Simulation summary

At the HSE06+D3(BJ) level, In on the Bi site (In_Bi) (next to 2 S and 4 Te) in Bi2Sb4STe8 [P1] (on 1 of 4 sublattice sites) shows a computed width of the largest electronic gap close to EF of 0.735 eV and a computed highest occupied to lowest unoccupied eigenvalue gap of 0.735 eV.
At the HSEsol level, P on the N site (P_N) in copper(I) nitrate [R-3c] (on 1 of 8 sublattice sites) shows a computed width of the largest electronic gap close to EF of 1.344 eV and a computed highest occupied to lowest unoccupied eigenvalue gap of 1.344 eV.
According to DFT-HSE06, Mg2Cd2Zn3S7 [P1] has a computed width of the largest electronic gap close to EF of 3.127 eV and a computed highest occupied to lowest unoccupied eigenvalue gap of 3.127 eV.
According to revPBE0, Mg5ZnO6 [P-3m1] has a computed width of the largest electronic gap close to EF of 6.161 eV and a computed highest occupied to lowest unoccupied eigenvalue gap of 6.161 eV.
According to HSE12, S on the Se site (S_Se) in MgCd3SeTe3 [Amm2] (on 1 of 4 sublattice sites) has a computed width of the largest electronic gap close to EF of 1.919 eV and a computed highest occupied to lowest unoccupied eigenvalue gap of 1.919 eV.
At the HSE12 level, a neutral Se interstitial in Hf4TiS4Se6 [P3m1] (45-atom cell) shows a computed width of the largest electronic gap close to EF of 0.888 eV and a computed highest occupied to lowest unoccupied eigenvalue gap of 0.888 eV.
According to DFT (LDA), Te substituting for Se (3-fold site) in As2SSe2 [C2/m] (1 in 12) has a computed width of the largest electronic gap close to EF of 0.429 eV and a computed highest occupied to lowest unoccupied eigenvalue gap of 0.429 eV. In the lab, undoped As2SSe2 (amorphous) shows an optical gap of 1.62 eV (298 K, glass; edge at 15% transmission, 0.178 cm thick (absorption about 8 cm-1), optical transmission).
At the DD-RSH-CAM level, Ag on the Zr site (Ag_Zr) in m-zirconium dioxide (on 1 of 8 sublattice sites) shows a computed width of the largest electronic gap close to EF of 3.137 eV, a computed highest occupied to lowest unoccupied eigenvalue gap of 2.767 eV, a net spin magnetisation per cell of 1 μB and a largest atomic spin magnetic moment of 0.415 μB. In experiments on undoped ZrO2 (P21/c), the band gap is 5.5 eV.
At the DFT-HSE06 level, P substituting for N in Ge2N2O [Cmc21] (4.17% P) shows a computed width of the largest electronic gap close to EF of 4.070 eV and a computed highest occupied to lowest unoccupied eigenvalue gap of 4.070 eV.
At the DFT-HSE06 level, a neutral Ga antisite on the P site (Ga_P) (site 7 of 7) in In3Ga4P7 [R3m] (42-atom supercell) (remark: doubtful) shows a computed width of the largest electronic gap close to EF of 0.869 eV.
At the DFT-r2SCAN level, As on the S site (As_S) (next to 1 Ag, 1 Ge and 2 Rh) in AgRhGeS4 [Imma] (on 1 of 16 sublattice sites) (remark: doubtful: the moment doesn't fit the electron count, so bands are partly filled on this k-mesh) shows a computed width of the largest electronic gap close to EF of 0.543 eV and a computed highest occupied to lowest unoccupied eigenvalue gap of 0.000 eV.
According to optB88-vdW, Mg2CdSe3 [Cc] has a computed width of the largest electronic gap close to EF of 1.823 eV and a computed highest occupied to lowest unoccupied eigenvalue gap of 1.823 eV.
According to r2SCAN+D3(BJ)-ATM, a neutral Ga-on-In antisite (site 1 of 2) in Sc3In3Ga2N8 [C2/m] (48-atom cell) has a computed width of the largest electronic gap close to EF of 1.955 eV and a computed highest occupied to lowest unoccupied eigenvalue gap of 1.955 eV.
At the DFT-HSE06 level, Hf2TiGeO8 [P2/m] shows a computed width of the largest electronic gap close to EF of 3.782 eV and a computed highest occupied to lowest unoccupied eigenvalue gap of 3.782 eV.
According to DFT-r2SCAN, Rh on the Sn site (Rh_Sn) in ilmenite cadmium metastannate [R-3] (on 1 of 8 sublattice sites) (remark: doubtful: the run may have ended in a false, metastable or unconverged electronic or spin state) has a computed width of the largest electronic gap close to EF of 0.651 eV and a computed highest occupied to lowest unoccupied eigenvalue gap of 0.000 eV. In experiments on undoped CdSnO3 (ilmenite, R-3), the band gap is 3.07 eV.
At the DFT-HSE06 level, beta-silver gallium oxide shows a computed width of the largest electronic gap close to EF of 1.857 eV and a computed highest occupied to lowest unoccupied eigenvalue gap of 1.857 eV. When it is measured, the band gap is 2.2 eV (powder).